{"formula": "henmilite (Ca2CuB2O12H12)", "xc": "r2SCAN+rVV10", "density [g/cm³]": 2.59, "energy above competing phases [meV/atom]": 8, "cohesive energy [eV/atom]": 4.56, "expt.": "density 2.52 g/cm³ (henmilite, calculated from X-ray cell)"}
{"formula": "monoclinic ZrS2Br2", "sg": "C2/m, No. 12", "xc": "HSE06 hybrid DFT", "calculated least direct gap [eV]": 2.34, "calculated band gap with spin-orbit coupling [eV]": 2.33}
{"formula": "orthorhombic Ti2CaO4(110)", "sg": "Cmcm, No. 63", "xc": "DFT (PBEsol)", "surface energy [J/m²]": 1.36}
{"formula": "SrV3O7", "sg": "Pmmn", "xc": "HSE06 hybrid DFT", "largest atomic moment [μB]": 0.69, "magnetisation [T]": 0.00, "lead of parallel spins over the best other order [meV per magnetic atom]": -7}
{"formula": "orthorhombic Mo3Ti3B4", "sg": "Amm2, No. 38", "xc": "r2SCAN meta-GGA", "density [g/cm³]": 6.98, "energy above competing phases [meV/atom]": 17, "cohesive energy [eV/atom]": 6.28, "states at Fermi level [per eV per atom]": 0.35}
{"formula": "GaAlO3", "sg": "R32", "xc": "r2SCAN meta-GGA", "net magnetic moment [μB per atom]": 0.00}
{"formula": "chalcopyrite copper gallium telluride", "xc": "HSE06+D3", "formation energy [eV per atom]": -0.34, "expt.": "formation enthalpy -168.2 kJ/mol"}
{"formula": "monoclinic FeLiSi4O10", "sg": "P2/c, No. 13", "xc": "r2SCAN+U", "volume [Å³ per atom]": 13.9}
{"formula": "monoclinic Sn5GaCo3", "sg": "C2/m, No. 12", "xc": "r2SCAN meta-GGA", "largest atomic moment [μB]": 0.85, "magnetisation [T]": 0.07, "size of the spin polarisation at Fermi level [%]": 59, "lead of parallel spins over the best other order [meV per magnetic atom]": 13}
{"formula": "Ti2Cu", "sg": "I4/mmm", "case": "(105) surface", "xc": "r2SCAN meta-GGA", "surface energy [J/m²]": 2.19}
{"formula": "tetragonal AlMn2Ge", "sg": "I4mm, No. 107", "xc": "r2SCAN meta-GGA", "net magnetic moment [μB per atom]": 0.08}
{"formula": "CaWO4", "sg": "P2/c", "xc": "r2SCAN meta-GGA", "volume [Å³ per atom]": 12.7, "expt.": "CaWO4 (I41/a): volume 13.03 Å³/atom (diffraction)"}
{"formula": "hexagonal Ru19Y5P12", "sg": "P-62m, No. 189", "xc": "r2SCAN meta-GGA", "volume [Å³ per atom]": 14.8}
{"formula": "tetragonal MgSrBaTeO6", "sg": "P4/nmm, No. 129", "xc": "r2SCAN meta-GGA", "net magnetic moment [μB per atom]": 0.00}
{"formula": "Al8SbAs7", "sg": "F-43m", "xc": "r2SCAN meta-GGA", "density [g/cm³]": 3.78, "energy above competing phases [meV/atom]": 20, "cohesive energy [eV/atom]": 3.77}
{"formula": "pyrite-type MgSe2", "xc": "r2SCAN+rVV10", "shear modulus [GPa]": 35, "Young's modulus [GPa]": 87}
{"formula": "D03-ordered triiron aluminide(100)", "xc": "r2SCAN meta-GGA", "surface energy [J/m²]": 2.19}
{"formula": "tetragonal Pt6MnSc", "sg": "P4/mmm, No. 123", "case": "double counting: fixed, bands: pbesol, kelvin: 600", "xc": "PBEsol+DMFT at 600 K with a fixed double counting", "magnetic ions' share of the states at the poorer edge of the gap by DMFT, taken as 0 if there is no gap or a wide band sets it [%]": 0.00}
{"formula": "orthorhombic CuY2KS4", "sg": "Cmcm, No. 63", "xc": "r2SCAN meta-GGA", "formation energy [eV per atom]": -1.93}
{"formula": "triclinic CsCO2N4", "sg": "P-1, No. 2", "xc": "r2SCAN meta-GGA", "shear modulus [GPa]": 8, "Young's modulus [GPa]": 21}
{"formula": "monoclinic Rh2NiTe4", "sg": "C2/m, No. 12", "case": "j: 0.0, double counting: fixed, bands: pbesol, kelvin: 600", "xc": "PBEsol+DMFT at 600 K with J = 0 eV and a fixed double counting, paramagnetic", "paramagnet's gap by DMFT [eV]": 0.0, "mass enhancement by DMFT": 1.32, "electronic heat capacity coefficient γ by DMFT, per formula unit [mJ/(mol K²)]": 10.3, "paramagnet's largest lasting local moment along one axis by DMFT [μB]": 0.19, "largest instantaneous local moment along one axis by DMFT [μB]": 1.09}
{"formula": "monoclinic Ag3RbTe2", "sg": "C2/m, No. 12", "xc": "derived from r2SCAN and from the RPA on the volume (on r2SCAN's orbitals)", "shrinkage by the RPA [%]": 3.4}
{"formula": "SbP3O9", "sg": "Cc", "xc": "r2SCAN meta-GGA", "net magnetic moment [μB per atom]": 0.00}
{"formula": "GdGaO3", "sg": "Pnma", "xc": "HSE06 hybrid DFT", "calculated least direct gap [eV]": 5.72, "density [g/cm³]": 8.14, "energy above competing phases [meV/atom]": 39}